Computed values

zinc-blende CuCl (space group F-43m) / PBEsol / volume 18.5 Å³ per atom [expt.: volume 19.90 Å³/atom (diffraction)]
tetragonal moly disilicide / rVV10 / volume 13.8 Å³ per atom [expt.: volume 13.42 Å³/atom (diffraction)]
Si (elemental silicon) / BLYP / isotropic shear modulus 63.7 GPa / isotropic Young's modulus 150 GPa / isotropic Poisson's ratio 0.180 / elastic constant C11 145 GPa / elastic constant C12 44.9 GPa / elastic constant C13 44.9 GPa [expt.: shear modulus 64.1 GPa, Young's modulus 160 GPa (diamond), Poisson's ratio 0.27 (diamond, single crystal, 300 K), C11 167.4 GPa (diamond structure, elastic wave velocity), C12 63.9 GPa (diamond cubic, single crystal, 300 K, picosecond acoustics phonon imaging), C13 63.9 GPa (single crystal, literature standard; sample axes, axes 1 and 2 not cube axes)]
α-VIr / HSE06+D3 / net magnetic moment 0.00 μB per atom
LaNi (space group Cmcm) / r2SCAN / formation energy -0.27 eV per atom [expt.: formation enthalpy -49.6 kJ/mol (298 K, high temperature calorimetry)]
beta-silver orthomolybdate / r2SCAN / theoretical band gap 2.42 eV [expt.: optical gap 3.38 eV (the highest of five samples, the lowest being 3.30 eV, at an unstated temperature, by diffuse reflectance, on a powder)]
garnet-type Co3Al2Si3O12 / r²SCAN0 / isotropic shear modulus 101 GPa / isotropic Young's modulus 260 GPa / isotropic Poisson's ratio 0.282 / elastic constant C11 338 GPa / elastic constant C12 129 GPa / elastic constant C13 129 GPa
cubic spinel trigermanium tetranitride / r²SCANh / isotropic shear modulus 189 GPa / isotropic Young's modulus 458 GPa / isotropic Poisson's ratio 0.208 / elastic constant C11 425 GPa / elastic constant C12 179 GPa / elastic constant C13 179 GPa [expt.: shear modulus 188 GPa (laser ultrasonics)]
Ba2GdInTe5 (space group Cmc21) / revPBE+D3 / spin moment of Gd 6.91 μB
orthorhombic calcium dibromide / rev-vdW-DF2 / formation energy -2.09 eV per atom [expt.: formation enthalpy -682.8 kJ/mol, or -2.359 eV/atom]
alpha-copper indium selenide / vdW-DF2 / volume 28.0 Å³ per atom [expt.: volume 24.30 Å³/atom (293 K, diffraction)]
Li2SO4·H2O (space group P21) / HSE06+D3 / theoretical band gap 7.87 eV
spinel tritin tetranitride (space group Fd-3m) / HSE06 / volume 13.0 Å³ per atom
MnP-type PtGe (space group Pnma) / r²SCAN-L / volume 16.8 Å³ per atom [expt.: volume 16.14 Å³/atom (diffraction)]
NbSbO4 (space group Pna21) / RPBE / electronic permittivity 5.51
wolframite-type magnesium wolframate (space group P2/c) / LAK / formation energy -2.73 eV per atom [expt.: formation enthalpy -1517 kJ/mol (298 K, Kubaschewski's thermochemical tables)]